Within r2SCAN, InSn2Br5 (space group I4/mcm) is found to have a vertical energy spacing from the valence band edge to the next band below of 0.21 eV, a heavier-carrier mean m* of 1.18 m_e and a ratio of the larger to the smaller of the average electron and hole effective masses of 2.54.

tetragonal potassium azide was studied in r2SCAN, where its enthalpy of formation equals -0.2 eV/atom. Measurements on it find a formation enthalpy of -0.33 kcal/mol.

Within r²SCAN+rVV10 with independent particles and r²SCAN+rVV10's gap, at long wavelengths, NaSnAs (space group P63mc) is found to have an independent-particle birefringence Δn in the long-wavelength limit of 0.457 and a long-wavelength refractive index (IPA) of 3.32.

Within r²SCAN+rVV10, YBr3 (space group P63/mcm) is found to have a total magnetic moment per atom of 0.0 μB per atom.

Within Boltzmann equation in PET-MAD, on a structure that the potential relaxed and DFT didn't, Be2As2Te (space group P2221) (temperature: 300, grain: 50) is found to have a coherence fraction κC/κL at 300 K (MLIP, BTE) of 0.0 %, a four-phonon scattering fraction for heat-carrying phonons at 300 K (BTE, MLIP) of 5 %, a MFP below which phonons contribute 50% of κ_lat at 300 K (ML potential, BTE) of 200.1 nm and a mean LTC in 50 nm grains at 300 K from Boltzmann transport calculations using a machine-learned force field of 5.62 W/(m K).

Within r²SCAN+rVV10, K3BaSbTe (space group P-6m2) is found to have a mean atomic volume of 38 A^3/atom.

Within r2SCAN, barium metatantalate (BaTa2O6) (space group Pbam) is found to have a computed bandgap of 3.5 eV. When BaTa2O6 (orthorhombic) is measured, the band gap is 4.1 eV.

PtUO4 (space group Immm) was studied in r²SCAN+D4, where its enthalpy of formation equals -2.3 eV/atom.

Within r2SCAN, BaGaSn (space group P63mc) is found to have a lowest plasma frequency ωp along any direction of 2.66 eV, a ħω_p (largest principal component) of 3.85 eV, a Fermi velocity (RMS average) of 5.32 10⁵ m/s, a ρ × λ of 27.9 10⁻¹⁶ Ω m², a best-axis resistivity scaling figure of merit ρ0 × λ of 17.6 10⁻¹⁶ Ω m² and a resistivity × electron MFP, worst axis of 39.2 10⁻¹⁶ Ω m².

Within r²SCAN+rVV10, Sn2(BF4)Cl3 (space group P31m) is found to have a total magnetic moment per atom of 0.0 μB per atom.

Within r²SCAN+rVV10, Si2IBr (space group P3m1) is found to have an effective hole mass mh* along the direction of largest mass of 2.38 m_e, a vertical energy spacing from the valence band edge to the next band below of 0.00 eV, a minimum energy separation to the next conduction band for states near the CBM of 1.07 eV, a smallest energy separation to the next band among states near the valence band maximum of 0.00 eV and an avg. intralayer hole eff. mass of 0.81 m_e.

CaCdO2 (space group I41/amd) was studied in HSE06, where its computed Eg (direct) equals 3.51 eV. Measurements on Cd0.5Ca0.5O (alloy, Fm-3m) find an optical gap of 2.83 eV.